Sn substituting for Ga (site 1 of 4) in Ga4Al2P5As in Cm (25% Sn) was studied in PBEsol+D3(BJ), where its calculated largest gap near E_F equals 0.753 eV and its calculated E_LUMO − E_HOMO equals 0.000 eV.
A neutral Sb vacancy (next to 4 Ga) in Ga2AlSb3 in I-4m2 (under -1% of biaxial strain in the (001) plane, 30-atom cell) was studied in DFT-LDA, where its calculated largest gap near E_F equals 0.296 eV and its calculated E_LUMO − E_HOMO equals 0.000 eV.
A neutral Zr interstitial (Zr(i)) in ordered Hf0.75Zr0.25O2 in P-4m2 (simulation box of 48 atoms) was studied in DFT (PBE), where its calculated largest gap near E_F equals 2.254 eV and its calculated E_LUMO − E_HOMO equals 1.109 eV.
A neutral N vacancy (VN) (site 6 of 16) in Si2GeN4 in P1 (simulation box of 28 atoms) was studied in r2SCAN meta-GGA, where its calculated largest gap near E_F equals 1.124 eV and its calculated E_LUMO − E_HOMO equals 0.501 eV.
Within HSE06@PBE, Ag3Na5O4 in I4/mmm is found to have a calculated largest gap near E_F of 1.307 eV and a calculated E_LUMO − E_HOMO of 1.307 eV.
Within rVV10, PbCd2SeTe2 in Cm is found to have a calculated largest gap near E_F of 0.973 eV and a calculated E_LUMO − E_HOMO of 0.973 eV.
Within HSE06@PBE, Hg at the B position (HgB) in cristobalite-type boron orthophosphate in I-4 (1/8 substitution) is found to have a calculated largest gap near E_F of 5.107 eV, a calculated E_LUMO − E_HOMO of 1.292 eV, a net spin magnetisation per cell of 1 Bohr magnetons and a maximum site-projected spin moment of 0.189 Bohr magnetons.
Within HSE06 hybrid DFT, a neutral Cs vacancy (VCs) (site 1 of 3) in Cs5RbCl6 in P-3m1 (simulation box of 36 atoms) is found to have a calculated largest gap near E_F of 6.199 eV, a calculated E_LUMO − E_HOMO of 0.000 eV, a net spin magnetisation per cell of 1 Bohr magnetons and a maximum site-projected spin moment of 0.137 Bohr magnetons.
Within r2SCAN+D3(BJ), SnPtS2Se2 in P3m1 is found to have a calculated largest gap near E_F of 0.639 eV and a calculated E_LUMO − E_HOMO of 0.639 eV.
Sb at the Si position (SbSi) in ordered Si0.5Ge0.25Sn0.25 in P-4m2 (1/16 substitution) was studied in mBJ, where its calculated largest gap near E_F equals 0.490 eV and its calculated E_LUMO − E_HOMO equals 0.000 eV.
A neutral Ta-on-Nb antisite defect (TaNb) in ordered YTa0.5Nb0.5O4 in C2 (simulation box of 48 atoms) was studied in r2SCAN meta-GGA, where its calculated largest gap near E_F equals 4.209 eV and its calculated E_LUMO − E_HOMO equals 4.209 eV.
Cs2NaAlCl6 in Fm-3m was studied in DFT (PBEsol), where its calculated largest gap near E_F equals 4.107 eV and its calculated E_LUMO − E_HOMO equals 4.107 eV.
Within HSE06@PBE, ordered MoS1.5Se0.5 in P3m1 is found to have a calculated largest gap near E_F of 1.216 eV and a calculated E_LUMO − E_HOMO of 1.216 eV. Experimentally, MoS1.5Se0.5 (alloy, P63/mmc) has an optical gap of 1.79 eV (1 layer, photoluminescence).
La at the Ba position (LaBa) in Ba2SrO3 in P-3m1 (with 12.5% lanthanum) was studied in DFT (PBE), where its calculated largest gap near E_F equals 2.097 eV and its calculated E_LUMO − E_HOMO equals 0.000 eV.
A neutral Sn vacancy (VSn) (site 1 of 4) in ordered SnS0.25Se1.75 in Pm (simulation box of 24 atoms) was studied in r2SCAN+D3(BJ), where its calculated largest gap near E_F equals 0.487 eV and its calculated E_LUMO − E_HOMO equals 0.487 eV.
Ru substituting for In (site 4 of 6) in In3P2As in Cm (5.56% Ru) was studied in DFT (PBE), where its calculated largest gap near E_F equals 0.208 eV and its calculated E_LUMO − E_HOMO equals 0.000 eV.
Within r2SCAN meta-GGA, Ba2SrWO6 in R-3 is found to have a calculated largest gap near E_F of 3.428 eV and a calculated E_LUMO − E_HOMO of 3.428 eV.
Sb at the Si position (SbSi) in β-trisilicon tetranitride in P63/m (1/18 substitution) was studied in r2SCAN+D4, where its calculated largest gap near E_F equals 1.941 eV and its calculated E_LUMO − E_HOMO equals 0.689 eV. Measurements on undoped Si3N4 (amorphous) find a band gap of 4.8 eV (photoelectron spectroscopy).
A two-dimensional crystal of molybdenum(IV) selenide was studied in HSE03, where its calculated largest gap near E_F equals 1.962 eV and its calculated E_LUMO − E_HOMO equals 1.962 eV.
ordered Na0.5Li0.5Ta0.5Nb0.5O3 in R3 was studied in DFT (PBEsol), where its calculated largest gap near E_F equals 3.112 eV and its calculated E_LUMO − E_HOMO equals 3.112 eV.
A neutral Sr vacancy in Sr2ZrSnO6 in I4/m (30-atom cell) was studied in RPBE, where its calculated largest gap near E_F equals 3.323 eV and its calculated E_LUMO − E_HOMO equals 0.000 eV.
Within DFT-LDA, a neutral Na-on-Bi antisite defect (NaBi) in sodium bismuth disulfide in R-3m (simulation box of 28 atoms) is found to have a calculated largest gap near E_F of 1.625 eV and a calculated E_LUMO − E_HOMO of 0.000 eV. Experimentally, NaBiS2 (alloy, Fm-3m) has a band gap of 1.4 eV (nanostructure, optical absorption).
ordered Ga0.5Al0.5N in P3m1 was studied in DFT (PBEsol), where its calculated largest gap near E_F equals 2.700 eV and its calculated E_LUMO − E_HOMO equals 2.700 eV.
Within PBE+D3(BJ), Br at the S position (BrS) (next to 3 In) in ordered In0.5Ga0.5S0.5Se0.5 in P3m1 (1/8 substitution) (remark: doubtful: the moment doesn't fit the electron count, so bands are partly filled on this k-mesh) is found to have a calculated largest gap near E_F of 0.553 eV and a calculated E_LUMO − E_HOMO of 0.000 eV.
Within HSE06+D3(BJ)-ATM, wurtzite AlN in P63mc (under +2.4% of biaxial strain in the (0001) plane) is found to have a calculated largest gap near E_F of 5.022 eV and a calculated E_LUMO − E_HOMO of 5.022 eV. In the lab, unstrained AlN (P63mc) shows a band gap of 6.0 eV (direct).
Ga at the Be position (GaBe) in NaBeSb in P63/mmc (doped at 1 in 8, biaxially strained by -1.6% in the (0001) plane) was studied in r2SCAN meta-GGA (remark: doubtful), where its calculated largest gap near E_F equals 0.416 eV.
Sn at the Sb position (SnSb) in cubic antiperovskite Ca3NSb (1/7 substitution) was studied in PW91, where its calculated largest gap near E_F equals 0.362 eV and its calculated E_LUMO − E_HOMO equals 0.000 eV.
A neutral S-on-Se antisite in Cd2SSe in P-4m2 (32-atom cell) was studied in HSE06@PBE, where its calculated largest gap near E_F equals 1.513 eV and its calculated E_LUMO − E_HOMO equals 1.513 eV.
Within LAK, CaHf2O5 in Cmcm is found to have a calculated largest gap near E_F of 5.370 eV and a calculated E_LUMO − E_HOMO of 5.370 eV.
A neutral O vacancy in alpha-PbO in P4/nmm (under -1.5% of biaxial strain in the (001) plane, 32-atom cell) was studied in HSE06@PBE, where its calculated largest gap near E_F equals 0.697 eV and its calculated E_LUMO − E_HOMO equals 0.513 eV. In experiments on undoped PbO (litharge (α, tetragonal), P4/nmm), the band gap is 1.9 eV.
A neutral Pb vacancy (VPb) in SnPb3Se4 in Pm-3m (simulation box of 32 atoms) was studied in r2SCAN meta-GGA, where its calculated largest gap near E_F equals 0.229 eV and its calculated E_LUMO − E_HOMO equals 0.000 eV.
Within PBE+D3, a neutral Ga-on-Al antisite defect (GaAl) (site 2 of 2) in GaAl2Sb3 in P3m1 (simulation box of 24 atoms) is found to have a calculated largest gap near E_F of 0.497 eV and a calculated E_LUMO − E_HOMO of 0.497 eV.